## monoclinic ordered Pt3Te0.5Se3.5 in Cm
rev-vdW-DF2 results
calculated bandgap: 0.00 eV

## tetragonal NpNi2Si2 in I4/mmm, (110) in-plane biaxial strain of +2.25%, no out-of-plane cell relaxation
r2SCAN results
mean density of states in a window of roughly ±0.4 eV centred on EF: 0.950 states/eV per atom
spin polarization near the Fermi level: -2.02 %

## hexagonal CeFe2Ga3 in P6/mmm
PET-OMat-S (machine-learned potential) results
Γ-point frequency of the computational cell's topmost phonon branch: 304.3 cm-1

## tetragonal uranium diantimonide (USb2) in P4/nmm
PBEsol results
mean density of states in a window of roughly ±0.4 eV centred on EF: 2.154 states/eV per atom
maximum spin magnetic moment on a single atom: 1.815 Bohr magnetons
experiment: ordered moment = 1.9 μB (single crystal, for U, elastic neutron scattering)

## monoclinic TiPt2S3Se3 in Cm
SOGGA results
calculated bandgap: 0.00 eV

## ordered SnSe0.5Te0.5, atomically thin sheet
HSE06 results
calculated bandgap: 0.87 eV

## orthorhombic Ta2Mo5Co in Pmmm
PBEsol results
bulk modulus B0: 255 GPa

## trigonal Ga7AlTeSe7 in P3m1
GW (G0W0@r2SCAN) results
calculated min. direct gap: 1.892 eV

## Cs3Rb2CuBiSb in R3m, at 6 GPa
PBEsol results
electron effective mass m*: 0.41 m₀

## cubic Cr3Al in Pm-3n
WC results
enthalpy of formation: -0.08 eV atom⁻¹

## Fe2Si in P-62m, at 6 GPa
WC results
net spin moment: 1.07 Bohr magnetons per atom

## Mn7Pd9 in I4/mmm, at 9 GPa
PBEsol results
remark: not the ground state
net spin moment: 1.90 Bohr magnetons per atom